Simulation summary

Ag₄AsO₄Cl in I-4 was studied in r2SCAN+rVV10, where its average volume per atom equals 16.2 Å³ per atom.

In experiments on CrF2 (P21/c), the volume is 12.96 Å³/atom (diffraction). Within r2SCAN+U, CrF2 in Cmce is found to have an average volume per atom of 13.7 Å³ per atom.

Mn₂YB₂ in I4/mmm was studied in GGA-PBEsol, where its average volume per atom equals 11.5 Å³ per atom.

Within r²SCAN, HgRbF₄ in I4₁/amd is found to have an average volume per atom of 18.2 Å³ per atom.

Within r²SCAN, NiY₂Ge₆ in Amm2 is found to have an average volume per atom of 19.1 Å³ per atom.

Within GGA-PBE, Li2AlB2 in P-6m2 is found to have an average volume per atom of 12.4 Å³ per atom.

Within r²SCAN, RbNaCrO4 in Cc is found to have an average volume per atom of 18.5 Å³ per atom.

Within r²SCAN, Ra₂SiO₄ in P-3m1 is found to have an average volume per atom of 18.3 Å³ per atom.

Within GGA-PBE, half-Heusler NiScSb in F-43m is found to have an average volume per atom of 19.1 Å³ per atom.

Within GGA-PBE, ZnCsSb in P6₃/mmc is found to have an average volume per atom of 37.7 Å³ per atom.

Within r2SCAN+rVV10, BiLi₅S₄ in R-3m is found to have an average volume per atom of 18.3 Å³ per atom.

Measurements on SnCu3 (Cmcm) find a volume of 14.29 Å³/atom (293 K, diffraction). γ-SnCu₃ in Fm-3m was studied in r²SCAN, where its average volume per atom equals 14.1 Å³ per atom.

YHTe in P6₃/mmc was studied in GGA-PBE, where its average volume per atom equals 19.7 Å³ per atom.

Within r²SCAN, Li7O2F3 in P3m1 is found to have an average volume per atom of 8.9 Å³ per atom.

PbMn19O20 in P1 was studied in r2SCAN+U, where its average volume per atom equals 13.6 Å³ per atom.

PbSn(BO3)2 in P-31c was studied in r²SCAN, where its average volume per atom equals 12.2 Å³ per atom.

Within r2SCAN+U, FeMnO₄ in Cmcm is found to have an average volume per atom of 11.6 Å³ per atom.

WK₂NCl₅ in I4mm was studied in r2SCAN+U+rVV10, where its average volume per atom equals 24.9 Å³ per atom.

K2IrInH6 in Fm-3m was studied in r2SCANh, where its average volume per atom equals 13.7 Å³ per atom.

CdGaAlTe4 in I-4 was studied in r2SCAN+rVV10, where its average volume per atom equals 32.1 Å³ per atom.

Within r2SCAN+U, FePdF6 in P4/mmm is found to have an average volume per atom of 15.1 Å³ per atom.

Experimentally, MoS2 (P63/mmc) has a volume of 17.73 Å³/atom (diffraction). Within r2SCAN+rVV10, 2H-MoS2 in P63/mmc is found to have an average volume per atom of 18.1 Å³ per atom.

Within r2SCAN+rVV10, CrTeBr in P3m1 is found to have an average volume per atom of 26.6 Å³ per atom.

Within r²SCAN, AgMnLi₂P₂ in P-4m2 is found to have an average volume per atom of 16.4 Å³ per atom.

Within r²SCAN, EuRh4SbAs2 in P4/mmm is found to have an average volume per atom of 18.3 Å³ per atom.

KMnO2 in P-4m2 was studied in r²SCAN, where its average volume per atom equals 18.0 Å³ per atom.

Experiment gives NiK2As2 (Cmcm) a volume of 26.32 Å³/atom (diffraction). NiK₂As₂ in Cmcm was studied in GGA-PBE, where its average volume per atom equals 26.3 Å³ per atom.

In experiments on CdTiO3 (Pna21), the volume is 11.03 Å³/atom (diffraction). CdTiO3 in P21/c was studied in r²SCAN, where its average volume per atom equals 11.5 Å³ per atom.

HoLiO₂ in I4₁/amd was studied in r²SCAN, where its average volume per atom equals 12.5 Å³ per atom.

Cs₃N₃Te in Cm was studied in r²SCAN, where its average volume per atom equals 39.5 Å³ per atom.

AlTa3WTe4 in Ima2 (no spin) was studied in r2SCAN+rVV10, where its average volume per atom equals 26.1 Å³ per atom.

Within r2SCAN+rVV10, InTeF₇ in P-1 is found to have an average volume per atom of 15.6 Å³ per atom.